Calculated properties

We ran MACE-MPA-0 (machine-learned potential) on SnFeCu2Se4 (Fmm2) and found that its average volume per atom is 24 Å³/atom. We ran SevenNet-l3i5 (machine-learned potential) on ordered YSc1.5Ga0.5N3 (P3m1) and found that its Voigt–Reuss–Hill shear modulus is 99.07 GPa, its Hill Young's modulus E_H is 251.4 GPa, its second-order elastic constant C11 is 316.9 GPa, its second-order elastic constant C12 is 122.0 GPa, its second-order elastic constant C13 is 100.9 GPa and its second-order elastic constant C33 is 350.6 GPa. When Ru3VZr2Si3 (Amm2) (-1.2% (001) biaxial strain) is calculated with PBE, the net magnetization is 0.1 μB per atom. We ran PBE on Hg3S2Te (P3m1) (lattice fixed to that of Cd3S2Te) and found that its mean nearest-neighbor separation is 2.609 angstrom and its mean distance between the mercury site and the 4 closest atoms is 2.673 angstrom. We ran rev-vdW-DF2 on a free-standing 2D crystal of GeSb2S4 (lattice fixed to that of GeSb2Se4) (remark: doubtful) and found that its workfunction is 6.4 eV. We ran PBEsol+D3 on zinc blende GaSb (F-43m) and found that its Poisson's ratio (Hill) is 0.262, its empirical Vickers hardness estimate is 4.778 GPa, its longitudinal sound velocity v_l (polycrystalline) is 4.160 km/s, its transverse sound velocity v_t of the polycrystalline aggregate is 2.364 km/s and its elastic Debye temperature θ_D is 257.4 K. In the lab, it shows a Poisson's ratio of 0.31 (zincblende), a Knoop hardness of 4.48 GPa (sphalerite, varies by 0.27 GPa with indenter orientation), a longitudinal speed of sound of 4.26 km/s (298 K), a transverse speed of sound of 2.52 km/s and a Debye temperature of 266 K (zincblende, 300 K). We ran PBEsol on ordered Si0.5Sn0.5 (P63mc) and found that its relative total energy (P-3m1 phase taken as zero) is -75.84 meV/atom. We ran PBE on bct Sn (I4/mmm) and found that its mass density is 7.060 g cm⁻³, its mean nearest-neighbor separation is 3.347 angstrom, its unit-cell edge length a is 3.555 angstrom, its c-axis length is 4.419 angstrom and its mean distance between the tin site and the 12 closest atoms is 3.416 angstrom. In the lab, it shows a = 3.182, c = 5.831 Å (diffraction). In the lab, Sn (white tin (tetragonal), I41/amd) shows a density of 7.31 g/cm³.